Simulation summary

DFT-PBE predicts that Ti2ZrBa3O9 (Amm2, orthorhombic) ((100) in-plane biaxial strain of +3%) has a volume per atom of 14.8 Å³/atom.
DFT-PBE predicts that Ga5AlP4As2 (P3m1) (+0.8% uniaxial strain along [11-20]) has a volume per atom of 22.2 Å³/atom.
DFT-PBE predicts that AlNiCo (P3m1, trigonal) has a volume per atom of 11.9 Å³/atom.
As measured, Ag (Fm-3m) has a volume of 17.06 Å³/atom (diffraction). revPBE gives Ag (Fm-3m, cubic) a volume per atom of 18.4 Å³/atom.
DFT-PBE predicts that Ta3CP2 (R32) has a volume per atom of 14.6 Å³/atom.
PET-OMat-S (machine-learned potential) predicts that MoWN2 (Pnnm, orthorhombic) has a volume per atom of 10.1 Å³/atom.
MACE-MPA-0 (machine-learned potential) gives TiFe2CaO6 (R3, rhombohedral) a volume per atom of 11.4 Å³/atom.
In experiments on Sc2Si2O7 (C2/m), the volume is 11.47 Å³/atom (diffraction). PET-OMat-S+D3(BJ) (machine-learned potential) predicts that thortveitite-type Sc2Si2O7 has a volume per atom of 11.6 Å³/atom.
DFT-PBEsol predicts that La2MnSiO6 (P4/mmm) has a volume per atom of 11.0 Å³/atom.
rev-vdW-DF2 predicts that AlIn2B3N6 (P3m1, trigonal) has a volume per atom of 10.9 Å³/atom.
DFT (LDA) predicts that Si3C2Ge (P3m1, trigonal) has a volume per atom of 13.3 Å³/atom.
Measurements on CuSO4 (Pnma) find a volume of 11.30 Å³/atom (diffraction). DFT-PBE predicts that CuSO4 (F-43m, cubic) has a volume per atom of 20.6 Å³/atom.
PET-OMAD-S (machine-learned potential) gives Pb3SnC2Ge2 (P3m1, trigonal) a volume per atom of 22.7 Å³/atom.
DFT (LDA) gives CsTlF3 (Fm-3m) (-1% biaxial strain in the (001) plane) a volume per atom of 20.0 Å³/atom.
DFT (r2SCAN) gives SbAlAs2 (P3m1, trigonal) a volume per atom of 26.7 Å³/atom.
rSCAN gives HfMoCN (P3m1) a volume per atom of 11.1 Å³/atom.
Measurements on ZrSiO4 (I41/amd) at ambient pressure find a volume of 10.90 Å³/atom (diffraction). PBE+SOC predicts that ZrSiO4 (F-43m, cubic) (under 5 GPa pressure) has a volume per atom of 22.7 Å³/atom.
Experimentally, unstrained TiBaO3 (Amm2) has a volume of 12.87 Å³/atom (diffraction). DFT-PBE predicts that orthorhombic perovskite TiBaO3 ((001) in-plane biaxial strain of -0.5%) has a volume per atom of 13.4 Å³/atom.
Experiment gives unstrained Cd3Au (P63cm) a volume of 20.38 Å³/atom (diffraction). DFT-PBEsol predicts that Cd3Au (Pm-3m, cubic) ((001) in-plane biaxial strain of -1.6%) has a volume per atom of 19.0 Å³/atom.
DFT-PBE predicts that CoCu2Al (P4mm) has a volume per atom of 12.0 Å³/atom.
Experimentally, Co (Fm-3m) has a volume of 11.13 Å³/atom (diffraction). DFT-PBEsol gives Co (Fm-3m, cubic) a volume per atom of 10.4 Å³/atom.
Measurements on PbTiO3 (P4mm) find a volume of 12.67 Å³/atom (158 K, diffraction). MACE-MPA-0+D3(BJ) (machine-learned potential) predicts that cubic PbTiO3 (Pm-3m) has a volume per atom of 12.3 Å³/atom.
SevenNet-l3i5 (machine-learned potential) predicts that Re3Mn3In2C2 (P4mm) (+0.5% biaxial strain in the (110) plane) (remark: not the ground state) has a volume per atom of 13.6 Å³/atom.
DFT-PBE gives Fe2Cs2Cl3I3 (Cm, monoclinic) a volume per atom of 35.8 Å³/atom.
PET-OMAD-S (machine-learned potential) predicts that Cd3SSeTe (Cm, monoclinic) has a volume per atom of 28.8 Å³/atom.
PET-OMat-S (machine-learned potential) gives GaInNAs (P3m1, trigonal) a volume per atom of 19.8 Å³/atom.
WC predicts that ZnRhY2 (P4/mmm, tetragonal) ((001) in-plane biaxial strain of +1.5%) has a volume per atom of 20.8 Å³/atom.
DFT-PBEsol predicts that KPCO (R3m, rhombohedral) has a volume per atom of 26.5 Å³/atom.
GFN1-xTB (tight binding) predicts that ReMo2WS8 (Imm2, orthorhombic) ((010) in-plane biaxial strain of +0.8%) (remark: doubtful: it relaxed to a cell whose proportions differ from the given one's by over 8%) has a volume per atom of 17.7 Å³/atom.
Experiment gives unstrained SiO2 (P1) a volume of 14.74 Å³/atom (diffraction). Vashishta (force field) gives SiO2 (P1, triclinic) ((001) in-plane biaxial strain of +1%) a volume per atom of 17.1 Å³/atom.
Stillinger-Weber (force field) gives Zn2SSe (P3m1, trigonal) a volume per atom of 21.3 Å³/atom.
PET-OMat-S (machine-learned potential) predicts that Ta2FeBiO8 (Cm, monoclinic) (uniaxial [010] strain of +1%) has a volume per atom of 13.1 Å³/atom.